Computed values

Ga$_3$Al$_2$P$_2$Bi$_3$ (#160) was studied in DFT (LDA) (remark: doubtful: it includes the strain energy of another functional's geometry), where its formation energy equals -0.08 eV/atom.
In the lab, PtAs2 (Pa-3) shows a formation enthalpy of -176 kJ/mol (give or take 0.051, at 298 K, from decomposition pressures by torsion effusion). Within DFT-r2SCAN, sperrylite (PtAs$_2$) is found to have a formation energy of -0.61 eV/atom.
SrMgO2 (P4/nmm) was studied in DFT-HSE06, where its formation energy equals -2.72 eV/atom.
Within optPBE-vdW, Ga$_3$Al$_3$P$_2$As$_4$ (#156) is found to have a formation energy of -0.47 eV/atom.
CdHfN$_2$ (#166) was studied in RPA@r2SCAN, where its formation energy equals -0.88 eV/atom.
Within DFT (LDA), Rh4ZnGe2 (P4/mmm) (remark: doubtful: it includes the strain energy of another functional's geometry) is found to have a formation energy of -0.49 eV/atom.
Within RPA@r2SCAN, ScPt2Cd (I-4m2) is found to have a formation energy of -0.87 eV/atom.
NbWGe2Si2 (C2/m) was studied in PET-MAD-S 1.6 (machine-learned potential), where its formation energy equals -0.19 eV/atom.
Within DFT (LDA), ordered Sr$_{0.25}$Ba$_{0.75}$S (#65) (remark: doubtful: it includes the strain energy of another functional's geometry) is found to have a formation energy of -2.21 eV/atom.
TiIr (#65) was studied in DFT-PBEsol, where its formation energy equals -0.86 eV/atom.
BaPdSe$_2$O$_6$ (#15) was studied in DFT (LDA) (remark: doubtful: it includes the strain energy of another functional's geometry), where its formation energy equals -1.50 eV/atom.
AgBGeO$_4$ (#82) was studied in MACE-MPA-0 (machine-learned potential), where its formation energy equals -1.68 eV/atom.
ZrPt$_6$Si$_4$ (#187) was studied in r2SCAN+rVV10, where its formation energy equals -0.81 eV/atom.
K$_2$MgCdP$_2$ (#115) was studied in DFT-r2SCAN, where its formation energy equals -0.64 eV/atom.
Within DFT-HSE06, SrMgIn$_2$Al (#119) (remark: doubtful: it includes the strain energy of another functional's geometry) is found to have a formation energy of -0.32 eV/atom.
Within PET-OMAD-S+D3(BJ) (machine-learned potential), LiYSSe (#160) is found to have a formation energy of -1.90 eV/atom.